DFT results

[r2SCAN meta-GGA] Mg1 Mo1 O6 Pb2 (R3, No. 146): volume = 12.8 Å³ per atom
[r²SCAN+rVV10] Ba4SbI5 (Immm): volume = 47.8 Å³ per atom
[vdW-DF-cx] LaHCl (R-3m): volume = 22.2 Å³ per atom
[r2SCAN meta-GGA] 4H-SiC (P63mc): volume = 10.3 Å³ per atom; vs experiment: SiC (R3m): volume 10.35 Å³/atom (diffraction)
[BEEF-vdW] norbergite-type Al3BO6: volume = 8.5 Å³ per atom
[r2SCAN meta-GGA] KNa5O3 (P4/nmm): volume = 14.6 Å³ per atom
[r²SCAN+rVV10] Lu2 Mg1 Te4 (Fd-3m, No. 227): volume = 33.3 Å³ per atom
[DFT (PBE)] Cu2 La4 S3 (P-3m1, No. 164): volume = 24.2 Å³ per atom
[r2SCAN meta-GGA] Mg1 Pd2 Sn1 (Fm-3m, No. 225): volume = 16.7 Å³ per atom
[DFT (PBEsol)] P5 Tc1 W4 (Amm2, No. 38): volume = 14.1 Å³ per atom
[r2SCAN meta-GGA] Rb2HfF6 (P-3m1): volume = 17.1 Å³ per atom; vs experiment: volume 17.43 Å³/atom (diffraction)
[r²SCAN+rVV10] Cl4 Li1 Tl1 (P21/c, No. 14): volume = 23.7 Å³ per atom
[r2SCAN meta-GGA] SrThAl4 (P6/mmm): volume = 25.8 Å³ per atom
[r²SCAN+U] cupric chromate (Cmcm, No. 63): volume = 11.6 Å³ per atom
[r2SCAN meta-GGA] Ca1 Cu1 Si1 (P63/mmc, No. 194): volume = 20.1 Å³ per atom
[r2SCAN meta-GGA] In1 Pt1 Sc1 (P-62m, No. 189): volume = 19.4 Å³ per atom
[r2SCAN meta-GGA] Br1 Ca3 H2 P1 (P4/mmm, No. 123): volume = 24.9 Å³ per atom
[r2SCAN meta-GGA] BaAuSn (Imm2): volume = 29.4 Å³ per atom
[r2SCAN meta-GGA] Re47 Sb1 (P-62m, No. 189), without spin polarization: volume = 14.8 Å³ per atom
[r2SCAN meta-GGA] Sc3TaN4 (Pm-3m): volume = 11.0 Å³ per atom
[r²SCAN+rVV10] Mo1 O8 V2 (Pc, No. 7): volume = 12.9 Å³ per atom; vs experiment: Mo1 O8 V2 (Cmm2): volume 13.18 Å³/atom (diffraction)
[r2SCAN meta-GGA] Mg2 Zr1 (P4/nmm, No. 129): volume = 22.6 Å³ per atom
[rev-vdW-DF2] YOBr (P4/nmm): volume = 20.4 Å³ per atom
[r²SCAN+rVV10] LaPtP (P63/mmc): volume = 21.0 Å³ per atom